{"compound": "Ba2BiNbO6", "space_group": "C2/m", "method": "HSE06", "calculated VBM–CBM gap [eV]": 3.09, "experimental value": "Ba2BiNbO6 (double perovskite, R-3): band gap 2.8 eV (film, 300 K, UV-vis-NIR absorption)"}